Simulation summary

- GeSi5C5Sn (space group #8): MACE-MPA-0 (machine-learned potential) (remark: without LO-TO splitting) highest zone-center phonon 741 cm-1
- GaTlS2 (space group #140): LDA computed smallest direct gap 0.284 eV [measured: GaTlS2 (monoclinic, C2/c): smallest direct gap = 2.62 eV (single crystal, low temperature, exciton peak plus estimated exciton binding energy, exciton absorption)]
- ordered GeS0.25Se0.5Te0.25 (space group #6), -1.5% uniaxial strain along [010]: rev-vdW-DF2 volume 24.1 Å³/atom
- GeSi3 (space group Pm), -3% biaxial strain in the (001) plane: PBE (remark: doubtful: the gap is so narrow that the bands may be crossed or inverted) computed band gap 0.11 eV
- SnCuAg2 (space group #225): MS2 density of states within about 0.2 eV of the Fermi level 0.218 states/eV per atom, mean Fermi velocity 12.10 10⁵ m/s
- VTa3Se8, nanosheet: LDA lattice constant a 3.372 Å, lattice constant b 11.64 Å, mean distance to the nearest neighbour 2.506 Å, height between the outermost atoms 3.384 Å
- Ti2NbZrSi4 (space group #25), at 10 GPa: r2SCAN density of states within about 0.2 eV of the Fermi level 0.482 states/eV per atom
- ordered Ba0.5Sr0.5ZrO3 (space group #123): HSEsol computed band gap 4.74 eV
- ordered CoGe0.25Si0.75 (space group #4), at 5 GPa: r2SCAN density of states within about 0.4 eV of the Fermi level 0.322 states/eV per atom
- Ir5CoSi2Ge (space group Pm): MACE-MPA-0 (machine-learned potential) formation energy -0.28 eV/atom
- GeHfO4 (space group P21/m), +1.5% uniaxial strain along [100]: SevenNet-l3i5 (machine-learned potential) (remark: doubtful) energy relative to the unstrained cell 0.893 meV/atom, uniaxial stress, positive in tension 1.084 GPa
- ordered Cd0.2Zn0.8O (space group #44), on the lattice of MgZn4O5: PBEsol mean distance to the nearest neighbour 1.951 Å, mean distance from the Cd site to its 4 nearest neighbours 2.147 Å
- WGeO4 (space group #13): HSE06@PBE computed smallest direct gap 3.421 eV
- In2SbBi (space group #11): PBEsol shortest distance from Bi to its first shell of neighbours 3.091 Å, longest distance from Bi to its first shell of neighbours 3.106 Å
- Ruddlesden-Popper ZrBa2S4, -1% biaxial strain in the (001) plane: PBE computed band gap 0.58 eV
- MnFeCr4S8 (space group F-43m): SevenNet-0 (machine-learned potential) (remark: not the ground state) shear modulus (Hill average) 23.73 GPa, Young's modulus (Hill average) 60.32 GPa, elastic constant C11 70.36 GPa, elastic constant C12 30.61 GPa, elastic constant C44 26.72 GPa, Poisson's ratio (Hill average) 0.271
- cubic BiLi3: GW (G0W0@PBE) computed smallest direct gap 1.681 eV
- CdBr2, nanosheet: LDA computed smallest direct gap 3.145 eV
- GaInO3 (space group #8), +1% uniaxial strain along [010]: PBEsol longest distance from Ga to its first shell of neighbours 2.093 Å, mean transverse strain -0.264 %
- ordered Cd0.5Zn0.5ClBr (space group #8), +1% biaxial strain in the (100) plane: PET-MAD-S 1.6+D3(BJ) (machine-learned potential) volume 25.3 Å³/atom
- Ni3CoTi4Si4 (space group #6): LDA computed band gap 0.00 eV
- Sr2TiN2F2 (space group I4/mmm): SevenNet-0 (machine-learned potential) bulk modulus 87 GPa
- LiAgNiTe2 (space group C2/m): PET-OMat-S (machine-learned potential) lowest optical phonon at the zone centre (negative if imaginary) -143.3 cm⁻¹
- ScMn2NbO6 (space group R3): PBE+U largest spin moment on one atom 4.590 μB
- GeTi3O8 (space group P312): HSE06 computed smallest direct gap 5.134 eV
- Zr3NbMo2N6 (space group Cm), -1% biaxial strain in the (010) plane: PET-MAD-S 1.6 (machine-learned potential) energy relative to the unstrained cell 3.963 meV/atom, mean in-plane stress, positive in tension -5.447 GPa
- ordered InSe0.125S0.125Te0.75 (space group #35), at 1.5 GPa: PET-MAD-S 1.6 (machine-learned potential) volume 29.7 Å³/atom
- L12 Al3Y: MACE-MPA-0 (machine-learned potential) longitudinal speed of sound in a polycrystal 6.519 km/s, transverse speed of sound in a polycrystal 4.081 km/s, elastic Debye temperature 497.9 K
- ordered Zr0.5Ti0.5O2 (space group #7), on the lattice of HfZrO4: SCAN (remark: doubtful) hole mass (harmonic mean over directions) 1.639 m_e
- O3-NaCoO2 (space group R-3m), +2% uniaxial strain along [1-100]: PBEsol lattice constant c 15.30 Å, density 5.049 g/cm³, mean distance to the nearest neighbour 2.024 Å, shortest distance from Co to its first shell of neighbours 1.926 Å, longest distance from Co to its first shell of neighbours 1.945 Å, mean transverse strain -0.489 % [measured: unstrained NaCoO2 (O3 three-layer trigonal, R-3m): a = 2.889, c = 15.609 Å (single crystal, hexagonal setting, single-crystal diffraction)]
- CsYHgSe3 (space group Cmcm), -1% biaxial strain in the (001) plane: PET-OMat-S (machine-learned potential) volume 32.3 Å³/atom [measured: unstrained CsYHgSe3 (Cmcm): volume = 30.65 Å³/atom (153 K, diffraction)]
- AgScBr4 (space group #10): PBE+D3(BJ) lattice constant a 6.203 Å, lattice constant b 3.893 Å, lattice constant c 7.006 Å, density 4.638 g/cm³, mean distance to the nearest neighbour 2.681 Å, β of the conventional cell 91.20 °